At the r²SCAN+rVV10 fit to orders, Monte Carlo level, CrI3 [R-3] shows a Curie temperature by the fit to orders of 80 K. In the lab, CrI3 (phase not stated) shows a Curie temperature of 45 K (two-dimensional, atomically thin layer).
At the r²SCAN fit to orders, Monte Carlo level, HgCr2Se3S [Imm2] shows a Curie temperature by the fit to orders of 180 K.
According to r²SCAN+U fit to orders, Monte Carlo, Cr3V16O18F2 [P-1] (transition: Curie) has a Curie temperature by the fit to orders of 529 K.
At the r²SCAN+U fit to orders, Monte Carlo level, KPdCrF6 [P4/nmm] shows a Curie temperature by the fit to orders of 99 K.
According to r²SCAN+U fit to orders, Monte Carlo, Mg2NiCo2O5 [P-1] (transition: Curie) has a Curie temperature by the fit to orders of 121 K.
At the r²SCAN+U fit to orders, Monte Carlo level, BiMnO3 [C2/c] shows a Curie temperature by the fit to orders of 274 K. Experimentally, BiMnO3 (C2/c) has a Curie temperature of 100 K (roughly, by magnetometry, on a single crystal).
At the r²SCAN fit to orders, Monte Carlo level, NaCr5Se8 [C2/m] shows a Curie temperature by the fit to orders of 282 K.
According to r²SCAN+U fit to orders, Monte Carlo, TiVO4 [C2221] has a Curie temperature by the fit to orders of 49 K.
At the r²SCAN+U fit to orders, Monte Carlo level, MnF3 [P6/m] (transition: Curie) shows a Curie temperature by the fit to orders of 171 K.
At the r²SCAN+U fit to orders, Monte Carlo level, CsV(SO4)2 [P-3] shows a Curie temperature by the fit to orders of 2 K.
At the r²SCAN+rVV10 fit to orders, Monte Carlo level, Na3Fe5O8 [P-4] (transition: Curie) shows a Curie temperature by the fit to orders of 631 K.
At the r²SCAN+U fit to orders, Monte Carlo level, Cs3Co2Fe2O8 [P1] (transition: Curie) shows a Curie temperature by the fit to orders of 1129 K.
According to r²SCAN+U fit to orders, Monte Carlo, FeMoF6 [R-3] (transition: Curie) has a Curie temperature by the fit to orders of 235 K.
At the r²SCAN+U fit to orders, Monte Carlo level, Fe3O4 [I41/amd] (transition: Curie) shows a Curie temperature by the fit to orders of 295 K. Measurements on Fe3O4 (magnetite) find a Curie temperature of 585 °C (endothermic peak under nitrogen, DTA).
At the r²SCAN+U fit to orders, Monte Carlo level, NbVF6 [P-1] shows a Curie temperature by the fit to orders of 45 K.
According to r²SCAN+U fit to orders, Monte Carlo, Cr2VWO8 [C2/m] has a Curie temperature by the fit to orders of 90 K.
At the r²SCAN fit to orders, Monte Carlo level, MnFeCrS4 [Imma] (transition: Curie) shows a Curie temperature by the fit to orders of 907 K.
According to r²SCAN fit to orders, Monte Carlo, VO2 [P21/c] (transition: Curie) has a Curie temperature by the fit to orders of 179 K.
At the r²SCAN+U fit to orders, Monte Carlo level, LiNiFe2F8 [P-1] (transition: Curie) shows a Curie temperature by the fit to orders of 84 K.
At the r²SCAN+U fit to orders, Monte Carlo level, LiMnFeF6 [R3] (transition: Curie) shows a Curie temperature by the fit to orders of 276 K. When LiMnFeF6 (β, P321) is measured, the Curie temperature is 112.7 K (ferrimagnet; ordering of 2d sublattice, 1a Fe unsplit to 4.2 K, Mössbauer spectroscopy).
According to r²SCAN+U fit to orders, Monte Carlo, MnRhO3 [R3] (transition: Curie) has a Curie temperature by the fit to orders of 425 K.
At the r²SCAN+U fit to orders, Monte Carlo level, LiV2F6 [P-31c] (transition: Curie) shows a Curie temperature by the fit to orders of 105 K.
According to r²SCAN+U fit to orders, Monte Carlo, CrVO3F [Amm2] has a Curie temperature by the fit to orders of 202 K.
At the r²SCAN+U fit to orders, Monte Carlo level, zircon-type YCrO4 shows a Curie temperature by the fit to orders of 42 K. Experimentally, it has a Curie temperature of 9.2 K (by magnetic susceptibility).